DFT results

Formula & Space group & Functional & Calculated Eg [eV] & measured \\
\hline
ZnCN2 & I-42d & DFT-r2SCAN & 3.86 & band gap = 4.32 eV (indirect gap) \\